{"formula": "MoN (molybdenum mononitride)", "sg": "P6_3/mmc", "case": "(11-20) facet, slab thickness = 5.7 Å", "xc": "PBE", "mean NN distance [Å]": 2.080, "geometric slab thickness excluding atomic radii [Å]": 4.117, "shortest interatomic distance d_min [Å]": 2.068}
{"formula": "shandite-type Pb2Rh3Se2", "case": "Mn on the Pb site (6-fold site), 1/8 substitution", "xc": "HSE03", "total magnetic moment per cell [μB]": 5.07, "maximum local spin moment [μB]": 4.555}
{"formula": "chloromagnesite (magnesium chloride)", "xc": "LDA", "computed minimum direct band gap [eV]": 5.200, "expt.": "band gap 7.5 eV (estimated from Cl K X-ray emission and absorption spectra)"}
{"formula": "CdHgS2", "sg": "Pmm2", "case": "As substituting for S (site 2 of 6), 8.33% As", "xc": "PBE", "lattice constant a [Å]": 4.213, "cell parameter along the b axis [Å]": 4.191, "lattice parameter c [Å]": 18.21, "mean dopant-site bond length (CN = 4) [Å]": 2.618, "atomic volume change ΔΩ/Ω_0 [%]": 0.925}
{"formula": "ordered In0.5Ga0.5AlO3", "sg": "R3", "case": "neutral O self-interstitial, 40-atom simulation cell, with respect to the elemental phases", "xc": "PBE", "remark": "doubtful: it includes the strain energy of another functional's geometry", "formation enthalpy [eV]": 3.0}
{"formula": "Na2O", "sg": "Fm-3m", "case": "neutral Na vacancy, 48-atom cell", "xc": "r²SCAN", "average outward breathing displacement of the defect's nearest neighbours [Å]": 0.174, "largest displacement of a host atom [Å]": 0.210}
{"formula": "(110)-oriented AlNiRuTi surface", "sg": "P4mm", "case": "slab thickness = 6.5 Å", "xc": "PET-OMat-S (machine-learned potential)", "surface energy [J m-2]": 1.9}
{"formula": "NiPtTi2Si2", "sg": "Pmn2_1", "case": "Ag on the Pt site, 1/4 substitution", "xc": "r²SCAN", "lattice constant a [Å]": 3.722, "cell parameter along the b axis [Å]": 6.251, "lattice parameter c [Å]": 7.223, "mean dopant-site bond length (CN = 12) [Å]": 2.730, "atomic volume change ΔΩ/Ω_0 [%]": 0.734}
{"formula": "NiCo3B2", "sg": "Fmm2", "xc": "PET-OMat-S (machine-learned potential)", "formation energy [eV per atom]": -0.2}
{"formula": "(100)-oriented Ti4O5 surface", "sg": "I4/m", "case": "slab thickness = 6.6 Å", "xc": "LDA", "DOS within ~0.2 eV of E_F [states/eV per atom]": 0.390}
{"formula": "InBPSb", "sg": "P3m1", "case": "(11-20) surface, 5.9 Å film", "xc": "PBE+D3", "E_vac − E_CBM [eV]": 4.4}
{"formula": "(11-20)-oriented ordered In0.5Al0.5Sb surface", "sg": "R3m", "case": "slab thickness = 9.1 Å", "xc": "HSE06@PBE", "E_vac − E_CBM [eV]": 3.6}